K2Zr(BO3)2 (R-3m): theory against experiment

Volume: calculated: r²SCAN 12.85 Å³/atom; optB88-vdW 12.79 Å³/atom; GGA-PBE 13.42 Å³/atom; MACE-MPA-0 (machine-learned potential) 13.71 Å³/atom; r2SCAN+rVV10 12.61 Å³/atom; GGA-PBEsol 12.79 Å³/atom; HSE 13.06 Å³/atom; B3PW91 13.21 Å³/atom | expt.: 12.83 Å³/atom (diffraction)
Lattice constant a: calculated: r²SCAN 5.297 Å; GGA-PBE 5.34 Å; HSE 5.292 Å | expt.: 5.283 Å (diffraction structure determination)
Lattice constant c: calculated: HSE 17.78 Å; GGA-PBE 17.94 Å; r²SCAN 17.45 Å | expt.: 17.518 Å (diffraction structure determination)